Computed values

Ba2HFI2 in P-4m2, uniaxial strain ε = -0.8% along [110] / GGA-PBEsol (remark: without LO-TO splitting) / maximum zone-center phonon frequency (no LO-TO splitting) 762 1/cm
PtPd2Si2 in P4/mbm / GGA-PBEsol (remark: without LO-TO splitting) / maximum zone-center phonon frequency (no LO-TO splitting) 406 1/cm
wolframite-type nickel molybdate, uniaxial strain ε = +2.4% along [100] / PET-OMat-S (machine-learned potential) (remark: not the ground state; without LO-TO splitting) / maximum zone-center phonon frequency (no LO-TO splitting) 794 1/cm; vs experimental value: unstrained NiMoO4 (P2/c): highest zone-centre phonon 852 cm⁻¹ (polycrystal, 295 K, Raman spectroscopy)
ordered Sn0.25Si0.75 in Imm2, uniaxial strain ε = +0.8% along [001] / GFN1-xTB (tight binding) (remark: without LO-TO splitting) / maximum zone-center phonon frequency (no LO-TO splitting) 456 1/cm
Na2ZnSnS4 in I-42m / r²SCAN (remark: without LO-TO splitting) / maximum zone-center phonon frequency (no LO-TO splitting) 344 1/cm
Cd5S3Te2 in I-4m2 / Stillinger-Weber (force field) (remark: without LO-TO splitting) / maximum zone-center phonon frequency (no LO-TO splitting) 374 1/cm
Al2B3N5 in I-4m2, -1% equibiaxial strain in (100) / GGA-PBEsol (remark: without LO-TO splitting) / maximum zone-center phonon frequency (no LO-TO splitting) 1135 1/cm
ordered HgSe0.75S0.25 in Amm2, uniaxial strain ε = -4.5% along [010] / r²SCAN (remark: without LO-TO splitting) / maximum zone-center phonon frequency (no LO-TO splitting) 233 1/cm
RuPtCoNi5 in P4/mmm / GGA-PBEsol (remark: without LO-TO splitting) / maximum zone-center phonon frequency (no LO-TO splitting) 270 1/cm
TaCo in Pm-3m, with the lattice vectors of VCo / GGA-PBEsol (remark: without LO-TO splitting) / maximum zone-center phonon frequency (no LO-TO splitting) 238 1/cm
Nb6PtGa in Pm-3 / PET-OMat-S (machine-learned potential) (remark: without LO-TO splitting) / maximum zone-center phonon frequency (no LO-TO splitting) 259 1/cm
aluminium vanadate in Cmcm / r²SCAN (remark: without LO-TO splitting) / maximum zone-center phonon frequency (no LO-TO splitting) 990 1/cm
chalcopyrite silver thiogallate in I-42d / PBEsol+SOC (remark: without LO-TO splitting) / maximum zone-center phonon frequency (no LO-TO splitting) 352 1/cm; vs experimental value: highest zone-centre phonon 368.3 cm⁻¹ (E(TO) mode)
3R-MoS2 in R3m, +2% uniaxial strain along [1-100] / GFN1-xTB (tight binding) (remark: doubtful: it relaxed to a cell whose proportions differ from the given one's by over 8%; without LO-TO splitting) / maximum zone-center phonon frequency (no LO-TO splitting) 399 1/cm; vs experimental value: unstrained MoS2 (P63/mmc): highest zone-centre phonon 470 cm⁻¹ (300 K, infrared reflectivity)
CdGa2Se2 in R-3m / PET-OMat-S (machine-learned potential) (remark: without LO-TO splitting) / maximum zone-center phonon frequency (no LO-TO splitting) 293 1/cm
InGa6P7 in I-4m2 / PET-MAD-S 1.6 (machine-learned potential) (remark: without LO-TO splitting) / maximum zone-center phonon frequency (no LO-TO splitting) 388 1/cm
LaTeF in P4/nmm / PET-OMAD-S (machine-learned potential) (remark: without LO-TO splitting) / maximum zone-center phonon frequency (no LO-TO splitting) 228 1/cm
Mg2ScIn in P4/mmm / HSE (remark: without LO-TO splitting) / maximum zone-center phonon frequency (no LO-TO splitting) 261 1/cm
Hf3TiSn2 in Fmm2 / GGA-PBEsol (remark: without LO-TO splitting) / maximum zone-center phonon frequency (no LO-TO splitting) 274 1/cm
CuAu2AgIn in P3m1 / SevenNet-0 (machine-learned potential) (remark: without LO-TO splitting) / maximum zone-center phonon frequency (no LO-TO splitting) 173 1/cm
ordered YAs0.75Sb0.25 in Cmmm / HSE (remark: without LO-TO splitting) / maximum zone-center phonon frequency (no LO-TO splitting) 213 1/cm
Mo2WRu3Ni6 in C2/m / GGA-PBEsol (remark: without LO-TO splitting) / maximum zone-center phonon frequency (no LO-TO splitting) 260 1/cm
MoRh2 in Immm / MACE-MPA-0 (machine-learned potential) (remark: without LO-TO splitting) / maximum zone-center phonon frequency (no LO-TO splitting) 166 1/cm
Sc2Se in P4/nmm / r²SCAN (remark: without LO-TO splitting) / maximum zone-center phonon frequency (no LO-TO splitting) 247 1/cm
Y2BiSbTe6 in Pm / r²SCAN (remark: without LO-TO splitting) / maximum zone-center phonon frequency (no LO-TO splitting) 163 1/cm
CaRhNiPb2 in I-4m2 / HSE (remark: without LO-TO splitting) / maximum zone-center phonon frequency (no LO-TO splitting) 194 1/cm
Ca4PbTe5 in I4/mmm, shear strain of +3.6% between the [100] and [001] directions / HSE (remark: without LO-TO splitting) / maximum zone-center phonon frequency (no LO-TO splitting) 186 1/cm
tellurium in P3121, shear strain of +4.5% between the [0001] and [1-100] directions / vdW-DF3-opt1 (remark: doubtful: it relaxed to a cell whose proportions differ from the given one's by over 8%; without LO-TO splitting) / maximum zone-center phonon frequency (no LO-TO splitting) 129 1/cm; vs experimental value: unstrained Te (P3221): highest zone-centre phonon 141 cm⁻¹ (Raman at room temperature)
BaSnZnSb2 in Cmc21, at 3 GPa / GGA-PBEsol (remark: without LO-TO splitting) / maximum zone-center phonon frequency (no LO-TO splitting) 173 1/cm
IrCu2 in P-3m1 / r²SCAN (remark: without LO-TO splitting) / maximum zone-center phonon frequency (no LO-TO splitting) 252 1/cm
ordered In0.5Ga0.5P0.5Sb0.5 in P2221 / PET-OMAD-S (machine-learned potential) (remark: without LO-TO splitting) / maximum zone-center phonon frequency (no LO-TO splitting) 300 1/cm
BiAuOSe in Cmme, with the lattice vectors of YAuOSe / r²SCAN (remark: without LO-TO splitting) / maximum zone-center phonon frequency (no LO-TO splitting) 418 1/cm